First-principles data

Sc4S2TeSeH4 (space group C2/m) / SCAN (remark: doubtful: it includes the strain energy of another functional's geometry) / formation enthalpy -1.33 eV atom⁻¹
Mg₂Er (space group Fd3̄m, no. 227) / HSE06 hybrid DFT / DOS near EF (about ±0.2 eV) 0.737 states/eV per atom / spin polarisation of the electronic states near the Fermi level 33.27 % / maximum local spin moment 3.188 μ_B [lab value: Mg2Er (P63/mmc): ordered moment 7.6 μB (for Er, 3.7 K, neutron powder diffraction)]
VAu (space group Pmma, no. 51) / DFT (PBEsol) / bulk modulus 203 GPa
Nb₃Ir (space group Pm3̄n, no. 223), +1% biaxial strain in the (001) plane / r2SCAN meta-GGA / average volume per atom 17.3 Å³ per atom [lab value: unstrained Nb3Ir (Pm-3n): volume 16.92 Å³/atom (diffraction)]
Cs₂NbF₄ (space group I4/mmm, no. 139) / r2SCAN+D3(BJ) / computed band gap Eg 0.00 eV
Ti6Cd2Cu (space group Fmmm), +1.5% uniaxial strain along [010] / DFT (PBEsol) / average volume per atom 16.7 Å³ per atom
MgHgTe₂ (space group P4̄m2, no. 115), +1% biaxial strain in the (001) plane / B3LYP+SOC / computed lowest direct bandgap 1.204 eV / strain-induced change in total energy 0.924 meV atom⁻¹ / average in-plane normal stress (+ tensile, − compressive) 0.406 GPa
TlPS₂Se₂ (space group P1, no. 1) / B1WC / average volume per atom 26.1 Å³ per atom
2H-NbSe2 (space group P63/mmc), +4.5% biaxial strain in the (0001) plane, other dimensions held / DFT-LDA / softest optical mode frequency at q = 0 (negative if unstable) 11.08 cm^-1
MgCd₂Hg₂S₅ (space group R3m, no. 160) / HSE06 hybrid DFT / computed band gap Eg 1.43 eV
Pb₂ZrTiO₆ (space group Cm, no. 8) / DFT (PBEsol) (remark: doubtful) / electron band mass 0.71 mₑ
Ba₂MgAs₂ (space group Cmc2₁, no. 36) / PBEsol+D3(BJ) / computed band gap Eg 0.83 eV